formula, symmetry, case, functional, remark, result, experimental value
CdI2-type PdTe2, -, -, r2SCAN meta-GGA, -, volume 25.1 Å³ per atom, "volume 23.90 Å³/atom (113 K, diffraction)"
sphene (CaTiSiO5), "C2/c, monoclinic", -, r²SCAN+D3, -, elastic constant C33 260 GPa; elastic constant C44 51.6 GPa; elastic constant C66 69.4 GPa, -
cubic Laves phase GdPt2, -, -, B3LYP, in its own antiferromagnetic order, magnetic moment 0.00 μB per atom, saturation moment per atom 2.26 μB
tetragonal CoF2, "P42/mnm, tetragonal", -, AM05, -, spin moment of Co 2.54 μB, "ordered moment 2.57 μB (rutile, powder, for Co, neutron diffraction)"
alpha-CdSO4, "Pmn21, orthorhombic", -, HSE06 hybrid DFT, -, volume 12.6 Å³ per atom, volume 12.12 Å³/atom (diffraction)
monoclinic Cs2ZnGe3S8, "P21/c, monoclinic", at the r2SCAN+rVV10 geometry, HISS, it relaxed far from the starting structure, theoretical least direct gap 3.74 eV, -
monoclinic YCl3, "C2/m, monoclinic", -, MS2, -, lattice constant a 6.938 Å; lattice constant b 11.990 Å; lattice constant c 6.742 Å; cell angle β 109.53 degrees, "a = 6.92, b = 11.94, c = 6.44 Å (diffraction, on the paper's own axes)"
In2BP3O12, P63/m, -, r2SCAN meta-GGA, -, cohesive energy 5.36 eV per atom, -
NH4Cl phase III, -, -, HSEsol, -, isotropic shear modulus 14.8 GPa; isotropic Young's modulus 37.6 GPa; isotropic Poisson's ratio 0.272; elastic constant C11 48.9 GPa; elastic constant C12 16.8 GPa; elastic constant C13 16.8 GPa, -
La3LuSe6, Pnnm, -, revPBE+D3, -, formation energy -2.05 eV per atom, -
orthorhombic LaFeO3, -, -, BLYP, -, spin moment of Fe 3.57 μB, "ordered moment 4.6 μB (orthorhombic perovskite, for Fe)"
monoclinic LaVI5O16, "P21/c, monoclinic", -, r²SCAN0, -, volume 15.3 Å³ per atom, "volume 15.52 Å³/atom (293 K, diffraction)"